{"compound": "triclinic Cu3TiO4", "space_group": "P-1, no. 2", "method": "r2SCAN", "V/N [Å³/atom]": 11.8}
{"compound": "trigonal K2Mo3Se7", "space_group": "P321, no. 150", "method": "r2SCAN", "V/N [Å³/atom]": 26.2}
{"compound": "ThIr2BeSi", "space_group": "P4/nmm", "method": "r2SCAN", "V/N [Å³/atom]": 16.4}
{"compound": "cubic ScRuZn2", "space_group": "Fm-3m, no. 225", "method": "r2SCAN", "V/N [Å³/atom]": 15.1}
{"compound": "tetragonal SrNi4Ge3", "space_group": "P4/mmm, no. 123", "method": "r2SCAN", "V/N [Å³/atom]": 15.8}
{"compound": "Ti5CuSn3", "space_group": "P63/mcm", "method": "r2SCAN", "V/N [Å³/atom]": 17.8}
{"compound": "trigonal Na4Li2Sc4S9", "space_group": "P3m1, no. 156", "system": "no spin", "method": "r2SCAN", "V/N [Å³/atom]": 19.7}
{"compound": "rhombohedral DySBr", "space_group": "R-3m, no. 166", "method": "PBE", "V/N [Å³/atom]": 31.2}
{"compound": "cubic CaO (quicklime)", "space_group": "F-43m, no. 216", "system": "no spin", "experiment": "CaO (Fm-3m): volume 13.91 Å³/atom (diffraction)", "method": "r2SCAN", "V/N [Å³/atom]": 17.7}
{"compound": "orthorhombic RbGa3S5", "space_group": "I2_12_12_1, no. 24", "method": "r2SCAN", "V/N [Å³/atom]": 23.5}
{"compound": "CaThAs2S2", "space_group": "Pm", "method": "PBE", "V/N [Å³/atom]": 22.9}
{"compound": "tetragonal PaB2O5", "space_group": "I4_1/amd, no. 141", "method": "r2SCAN", "V/N [Å³/atom]": 12.8}
{"compound": "Li3B13N14", "space_group": "Pc", "method": "r2SCANh", "V/N [Å³/atom]": 9.6}
{"compound": "BaAu2Se2", "space_group": "C2/m", "method": "r2SCAN", "V/N [Å³/atom]": 27.9}
{"compound": "orthorhombic SrS3 (strontium trisulfide)", "space_group": "Aea2, no. 41", "method": "PBE", "V/N [Å³/atom]": 25.7}
{"compound": "cubic Cs2TlAgF6", "space_group": "Fm-3m, no. 225", "method": "r2SCAN", "V/N [Å³/atom]": 19.2}